Calculated properties

* I3Zr (Pmmn): HSE06+D3 theoretical direct gap E_g^dir 0.95 eV
* O4PTb (I4_1/amd): r²SCANh (remark: 4f levels left out) theoretical direct gap E_g^dir 7.82 eV
* KLuW2O8 (C2/c): optB88-vdW theoretical direct gap E_g^dir 3.48 eV
* CdCl2-type Cl2Fe: HSE06+D3 (remark: D3 may have made this false) theoretical direct gap E_g^dir 3.49 eV
* half-Heusler HfPtSn: DFT-HSE06 theoretical direct gap E_g^dir 2.46 eV
* B6Ba2H4O13 (P2_1): HSEsol theoretical direct gap E_g^dir 7.24 eV
* BLiO3Sr (P2_1/c): HSE06+D3 theoretical direct gap E_g^dir 6.75 eV
* BaMnO3 (P6_3mc), r2SCAN+U relaxed structure: DFT-HSE06 theoretical direct gap E_g^dir 3.88 eV
* Ge2Na2S6Zn (Cc), structure from r2SCAN relaxation: DD-r²SCANH with spin-orbit coupling theoretical direct gap E_g^dir 4.30 eV [lab value: band gap = 3.25 eV]
* alpha-MoNa2O4: r²SCAN0 theoretical direct gap E_g^dir 7.30 eV [lab value: optical gap = 4.57 eV (absorption edge from [F(R)hv]^2 plot, UV-Vis diffuse reflectance)]
* MgSe4SnSr (Fdd2), using the r2SCAN-rVV10 relaxed structure: r²SCAN0 theoretical direct gap E_g^dir 3.80 eV
* InNd4S9Sb (P4_32_12), structure from r2SCAN relaxation: an optimally tuned hybrid (remark: 4f levels left out) theoretical direct gap E_g^dir 3.45 eV
* yellow-phase CsI3Sn (Pnma), using the r2SCAN-rVV10 relaxed structure: LC-ωPBE theoretical direct gap E_g^dir 6.99 eV
* β-AgI (P63mc), on the r2SCAN+rVV10 structure: LAK theoretical direct gap E_g^dir 2.01 eV [lab value: band gap = 2.8 eV (wurtzite, 300 K)]
* antifluorite K2Se, using the r2SCAN-rVV10 relaxed structure: DFT-HSE06 theoretical direct gap E_g^dir 3.20 eV
* La2O2Te (I4/mmm): r²SCAN, corrected for spin-orbit coupling theoretical direct gap E_g^dir 2.33 eV
* calcite-type BGaO3: optB88-vdW theoretical direct gap E_g^dir 3.97 eV
* F6Rb2Zr (P-3m1): r²SCAN+rVV10 theoretical direct gap E_g^dir 7.58 eV
* CdTe, using the r2SCAN-rVV10 relaxed structure: DD-RSH-CAM with spin-orbit coupling theoretical direct gap E_g^dir 1.67 eV [lab value: band gap = 1.5 eV (zinc blende)]
* antifluorite Mg2Sn: r²SCAN0 theoretical direct gap E_g^dir 3.00 eV [lab value: smallest direct gap = 1.2 eV]
* O6Ta2Zn (P4_2/mnm): RPBE theoretical direct gap E_g^dir 2.91 eV [lab value: O6Ta2Zn (Pbcn): band gap = 4.36 eV]
* Mo3O8Zn2 (P6_3mc), r2SCAN+U relaxed structure: G0W0@r²SCAN theoretical direct gap E_g^dir 2.90 eV [lab value: smallest direct gap = 1.9 eV (single crystal, photoelectrochemical photocurrent spectrum)]
* SrB6 (Pm-3m): DFT-HSE06 theoretical direct gap E_g^dir 0.45 eV [lab value: band gap = 1.15 eV (cubic hexaboride, single crystal, ARPES)]
* O6RbScSe2 (P6_3mc), structure from r2SCAN relaxation: TASK theoretical direct gap E_g^dir 5.43 eV [lab value: optical gap = 4.9 eV (298 K, UV-vis diffuse reflectance)]
* CaP2Zn2 (P-3m1), structure from r2SCAN relaxation: QSGW with the vertex theoretical direct gap E_g^dir 2.21 eV
* Ag2KPS4 (I-42m): rev-vdW-DF2 theoretical direct gap E_g^dir 1.62 eV
* Na2ZnGe2Se6 (I4/mcm): r²SCAN0 theoretical direct gap E_g^dir 3.51 eV
* BrCsI2Pb (Pnma): HSE06, corrected for spin-orbit coupling theoretical direct gap E_g^dir 1.33 eV
* ClF6Na3Sn2 (R-3c), structure from r2SCAN relaxation: CAM-B3LYP theoretical direct gap E_g^dir 7.41 eV
* hexagonal La2O2S (P-3m1): PBE0 theoretical direct gap E_g^dir 5.12 eV
* Al14Ca12O33 (I-4): r²SCAN+rVV10 theoretical direct gap E_g^dir 2.09 eV [lab value: Al14Ca12O33 (C12A7, I-43d): band gap = 7.0 eV]
* B3KO5 (P2_1/c): PBE0 theoretical direct gap E_g^dir 7.70 eV